Formula  Symmetry  Case  Functional  Remark  Result  measured
lead monotelluride  P63/mmc  ε_biax = +2.4% in the (11-20) plane, all other strains zero  DFT-r2SCAN  without LO-TO splitting  highest Γ-point phonon frequency 100 cm^-1  unstrained PbTe (Fm-3m): highest zone-centre phonon 31.69 cm⁻¹ (300 K, zone-centre TO phonon)
Na2YBiO4  P2/m  at 5 GPa  r2SCAN+D3(BJ)-ATM  -  lowest optical-branch frequency at the BZ center (negative for an imaginary mode) 69.78 cm^-1; ⟨ε_∞⟩ 4.230; n_avg (long-wavelength limit, mean over directions) 2.057  -